Simulation summary

At the PBEsol ΔSCF on r2SCAN+rVV10 geometries level, a C atom (bonded to N and C) of gaseous acetonitrile (MeCN) (gas phase, single molecule) shows a core-level C 1s binding energy (from the vacuum level, calibrated to one measured line) of 292.80 eV and a core-level C 1s binding-energy shift (relative to C bonded to 4 H in gaseous CH4) of 1.96 eV.

According to r2SCAN-D4//ωB97X-D3(BJ), O atom elimination from ClOF upon gas-phase electron capture to leave the ClF⁻ anion (remark: not checked against measurements) has a thermochemical threshold energy at 0 K of -0.63 eV.

According to B3LYP-D4/C-PCM, the sixth transition state in the aqueous cleavage of the Ge-O bond of Ge(OH)F2-OGe(OH)3 (a cluster model of GeO2) by OH⁻ (3 further explicit waters, etchant at 1 mol/L, associative path; at this point: Ge-O breaks) has a Ge-O distance (bond to the leaving group) of 2.860 Å and a magnitude of the imaginary frequency of 33 cm-1.

According to PBE0-D3(BJ)//ωB97X-D3(BJ), the abstraction reaction Al(CH3)3 + CH3 → Al(CH2)(CH3)2 + CH4 in the gas phase has a reaction enthalpy at 298 K of -27.2 kJ/mol.

At the r2SCAN-D4//ωB97X-D3(BJ) level, gaseous ZnEt2(OMe2) (name: (dimethyl ether)diethylzinc) (remark: not checked against measurements; more diffuse functions might bind the anion more; the ion is at best metastable) shows an anion vertical detachment energy (the anion is in loosely held pieces) of 0.36 eV.

At the HSE06 ΔSCF on r2SCAN+rVV10 geometries level, a C atom (in C5H13O2Si; bonded to 3 H and O; one of 2 alike) of the adsorbed product of the step O-H* + Si(nPr)(OMe)3 → O-Si(nPr)(OMe)2* + MeOH on (-111)-oriented monoclinic HfO2 after surface hydroxylation (2.3 × 10¹⁴ terminal and 2.3 × 10¹⁴ bridging OH groups/cm²) (adsorbed at a surface density of 0.76 × 10¹⁴ per cm²) (remark: its lab check passed, but had no case like this; the product may have lower forms) shows a core-level C 1s binding energy (from the vacuum level of the adsorbate-free surface, calibrated to one measured line) of 291.33 eV.

According to r2SCAN+rVV10, a free-standing brookite TiO2(210) slab with 4 cation layers (9.2 x 5.4 x 5.1 Å reference cell for hkl, uncovered surfaces) (remark: not checked against measurements) has a surface energy (mean of both faces) of 1.1 J/m² and a magnitude of the difference between its faces' vacuum levels of 0.01 eV.

According to transition-state theory on rev-vdW-DF2//r2SCAN+rVV10, the reaction Mo(MeCp)(CO)2(NO) → Mo(MeCp)(CO)(NO)* + CO* (Mo(MeCp)(CO)2(NO) = dicarbonyl(methylcyclopentadienyl)(nitrosyl)molybdenum) at a full inhibitor layer of acetylacetone (enol) (bound by Hacac → C5H7O2* + ½ H2; 2.7 per nm²) on clean W(110) surface (1.48 nm² periodic slab, gas held at 10 Pa) (remark: not checked against measurements; from a constrained structure, not a true saddle; the top may be a constrained point on the way into the layer; with estimated vibrations) has a log10 of the rate constant of the reaction from the adsorbed state in s⁻¹ (250 °C) of -14.0.

At the HSE06 on r2SCAN+rVV10 geometries level, Ti-alloyed polar Pca2₁ ZrO2 with Ti on 6.25% of cation sites ((111) film, -2% biaxial strain, one Zr30Ti2O64 SQS, lowest-barrier unconstrained switching path found, 32 f.u.) (remark: not checked against measurements) shows a switching barrier of 10.3 meV per formula unit.

According to ωB97M-V//ωB97X-D3(BJ), gaseous PtI2 (name: platinum diiodide) has a Pt 5d share of the orbital emptied by vertical ionization of 59 %, a Pt 6s share of the orbital emptied by vertical ionization of 29 %, a I 5p share of the orbital emptied by vertical ionization of 11 % and a root-mean-square radius of the orbital emptied by vertical ionization of 1.4 Å.

According to RPBE//r2SCAN+rVV10, the reaction 1/2 H2(g) → H(surface) on initially clean wurtzite ZnO(10-10) surface after adsorption of 4.5 H atoms per nm² (cell area 1.34 nm²) (remark: not checked against measurements) has a mean reaction energy (from zero up to this coverage) of -0.16 eV and a mean reaction energy (from 1.5 per nm² up to this coverage) of -0.14 eV.

According to r2SCAN on r2SCAN+rVV10 geometries, the reaction Si-N + HF → Si-F + H-N of one molecule with one Si-N bond in a-SiCN:H with 39 at.% H (modeled as Si36N22C28H54) (one typical 1.77 Å Si–N bond, bonded neighbours: 1 N and 3 C for the target Si, 3 Si for the outgoing N, whose back-bonds lie at 113° and 119° to the bond) (remark: not checked against measurements; the glass is a bond-switching model) has an energy of the molecule beside the bond before it reacts (relative to the free gas and the empty glass) of -0.47 eV.

At the r²SCAN level, an O atom (bonded to 2 In, 1 Ga and 1 Zn at 1.88 to 2.44 Å) in amorphous multicomponent oxide with In, Ga and Zn cations in a mole ratio of 1:1:2 (quenched, defect-free, sample ID 5) (remark: such values missed their lab check; a learned potential made the glass) shows a quadrupole coupling C_Q of ¹⁷O of -3.19 MHz and a field-gradient asymmetry η of 0.85.

According to RPBE + a wind-force scattering model, the vacancy-mediated Si self-diffusion jump in cobalt monosilicide [#198] (jump distance 2.71 Å, fractional displacement (-0.19, 0.31, 0.5)) (remark: the same calculation in r2SCAN missed its lab check; the scattering model may not suit this case; may be far off, as the crystal has few carriers; not relaxed in its magnetic state; its sign is often wrong in transition metals) has an electron-wind coefficient K, the wind's effective charge times the resistivity (negative if pushed along the electron flow) (current along the jump) of 48 μΩ cm.

According to B2GP-PLYP-D3(BJ)//ωB97X-D3(BJ), the gas-phase dissociation Si(NMe2)2(OH) → Si(NMe2)(OH) + NMe2 (remark: not checked against measurements) has a bond dissociation energy at 0 K of 1.88 eV.

At the LDA on r2SCAN+rVV10 geometries level, aluminum substituting for zinc at the 180-degree domain wall on (11-20) in wurtzite ZnO (armchair polarity inversion boundary, +1 charge state, one defect for every 116 Å² of boundary) (remark: not checked against measurements; uncorrected for its images' field, which can attract the wall) shows a binding energy to the wall (positive if they attract) of 0.051 eV and a size of its energy difference between the two domains of 0.000 eV.

At the RPBE//rev-vdW-DF2 level, HCl/β-Mo2N(001) (mixed Mo/N termination) (remark: the same calculation in rev-vdW-DF2 missed its lab check; some starts fell apart, so it may be short-lived) shows an adsorption energy (negative if bound) of 0.04 eV.

According to scalar-relativistic r2SCAN, an isolated pair of neutral Ne and Mn atoms (lowest electronic state found, positive if the Mn end is positive) has a dipole moment (1.5 Å apart) of -3.13 D, a dipole moment (1.6 Å apart) of -2.86 D, a dipole moment (1.8 Å apart) of -2.42 D, a dipole moment (2 Å apart) of -2.03 D, a dipole moment (2.2 Å apart) of -1.66 D and a dipole moment (2.4 Å apart) of -1.32 D.

At the LDA level, monoclinic (P21/c) ZrO2 (clamped to the polar phase's (111) plane at +2% biaxial strain, in its own lowest orientation) (remark: not checked against measurements) shows a mean static permittivity (at fixed strain) of 20.9, a static permittivity normal to the film (at fixed strain, with its long axis at about 55° to the film's normal, its twofold axis at about 55° to the film's normal and the normal within its obtuse angle) of 21.4, a mean optical permittivity of 5.47, a lowest principal static permittivity (at fixed strain) of 17.7, a middle principal static permittivity (at fixed strain) of 21.8 and a highest principal static permittivity (at fixed strain) of 23.1.

At the PBEsol level, Pca21-phase Hf0.5Zr0.5O2 with calcium on 3.12% of its cation sites, 1.56% of its O sites vacant to compensate and a further 3.12% vacant without compensation (fully relaxed, single Zr16Hf15CaO61 SQS) (remark: not checked against measurements) shows a Hill bulk modulus of 208 GPa and a Hill shear modulus of 98 GPa.

At the RPBE//rev-vdW-DF2 level, Ta(NH3)I3(ads) → Ta(NH3)I2(ads) + I(ads) on ε-TaN(10-11) (N termination) (remark: this method puts whole depositions too far uphill) shows a reaction energy (each species adsorbed separately) of -0.82 eV.

At the scalar-relativistic LDA level, the isolated neutral Be–In diatomic system (most stable electronic state found, E = 0 for the dissociated atoms) (remark: not checked against measurements) shows an interaction energy (0.125 Å apart) of 8969.8 eV, an interaction energy (0.15 Å apart) of 6527.3 eV, an interaction energy (0.2 Å apart) of 3873.7 eV, an interaction energy (0.25 Å apart) of 2469.8 eV, an interaction energy (0.3 Å apart) of 1630.6 eV and an interaction energy (0.35 Å apart) of 1114.9 eV.

At the RPBE on r2SCAN geometries level, Cu on Ti's site in amorphous Ti42C17N41 (mean over sites) (remark: not checked against measurements; a learned potential made the glass; some hops end in hardly any well; some hops differ from the host atom's; sites were chosen for an easy hop of the host's atom) shows an activation energy of the vacancy hop relative to Ti's own (barrier difference less binding) of -1.06 eV.

According to HSE06 on r2SCAN geometries, a Ga atom (with a share of the trapped electrons; neighbours O at 1.89, 1.98 and 2.05 Å; nearest metal Ga at 2.48 Å; 1.66 Å from the defect) at an O vacancy holding one H (charge -1; as H on metal; the missing O was bonded to 3 Ga; nearest metals Ga at 1.5 Å, Ga at 1.7 Å, Ga at 2.1 Å, Ga at 3.2 Å and Ga at 3.4 Å) in non-crystalline Ga-Zn oxide of metal composition Ga:Zn = 5:1 (remark: such values missed their lab check; a learned potential made the glass; metals trap two of the electrons, and in HSE06 such forms are almost never as stable as charge +1) has a quadrupole coupling C_Q of ⁷¹Ga of -38.7 MHz and a field-gradient asymmetry η of 0.37.

At the rev-vdW-DF2//r2SCAN+rVV10 level, the reaction [C4H10O3P]* + Mo(cht)(CO)3 → [C4H10O3P]Mo(cht)(CO)2* + CO (Mo(cht)(CO)3 = tricarbonyl(cycloheptatriene)molybdenum) at a full inhibitor layer of butylphosphonic acid (bound by BuPO3H2 + OH* → PC4H10O3* + H2O; 5.4 per nm²) on a-Al2O3 (7.2 OH/nm²) (supercell area of 1.11 nm²) (remark: not checked against measurements; one patch of a glass that a learned potential made; the reference layer relaxed to a lower form; the slab has a lower form) shows a reaction energy (from the separated reactants to the adsorbed products) of 2.08 eV and a reaction energy (from the separated reactants to the separated products) of 2.09 eV.

Experiment gives LiAg2Al (Fm-3m) a = 6.316 Å (diffraction). At the RPBE level, LiAg2Al [#225] shows a lattice constant a of 6.4207 Å.

According to PBE0-D3(BJ)//ωB97X-D3(BJ), the gas-phase dissociation NbO(OMe) → Nb(OMe) + O (remark: not checked against measurements) has a bond dissociation energy at 0 K of 7.26 eV.

At the r2SCAN on r2SCAN+rVV10 geometries level, Mg in place of Al at the 180° domain wall on (11-20) in wurtzite AlN (the armchair inversion boundary, charge -1, one defect per 107 Å² of wall) (remark: not checked against measurements; uncorrected for its images' field, which can attract the wall) shows a binding energy to the wall (positive if they attract) of 0.019 eV and a size of its energy difference between the two domains of 0.000 eV.

At the HSE06 on r2SCAN+rVV10 geometries level, polar orthorhombic (Pca21) HfO2 with Y on 12.5% of the cation sites, Ge on 6.25% of the cation sites and compensating vacancies on 3.12% of the O sites (stress-free, one quasi-random Hf26Y4Ge2O62 cell, uniform polarization reversal with the polar and spacer layers swapping roles) (remark: not checked against measurements) shows a switching barrier of 35.1 meV per formula unit.

At the r2SCAN+rVV10//rev-vdW-DF2 level, the loss of one O atom from adsorbed CH3CO to the Al/Rh-terminated RhAl(110) surface, leaving CH3C* and O* (remark: not checked against measurements) shows a reaction energy (each species adsorbed separately) of 0.04 eV.

According to B3LYP-D4/C-PCM, the aqueous cleavage of the Si-B bond of Si(OH)3-BH3⁻ (a cluster model of boron-doped silicon) by HF2⁻ (explicit solvation by 3 extra waters, 1 molar etchant, direct channel, not via an adduct) (remark: this method missed its lab check; continuum solvation is poor at so high a charge) has a Gibbs energy rise at 25 °C (between the two points that set ωB97M-V's barrier) of 93.1 kJ/mol.

At the ωB97M-V/SMD//B3LYP-D4 level, Si-O scission by HF with HCl (aqueous, SiO2 modeled as the cluster Si(OSiH3)2(OH)-OSiH3) (1 M pre-complexed etchant, +3 explicit H2O, associative route) (remark: this method missed its lab check) shows a Gibbs energy barrier at 25 °C (largest rise from the reactants or any minimum reached first) of 62.7 kJ/mol and a log10 of the Eyring rate per bond in s⁻¹ (25 °C, 1 mol/L of preassociated etchant) of 1.8.